When cubic CsPbBr₃ (-0.8% axial strain in the [111] direction) is calculated with PBE+D3(BJ), the cell volume per atom is 42 A^3/atom. In the lab, unstrained CsPbBr3 (Pm-3m) shows a volume of 40.45 Å³/atom (diffraction).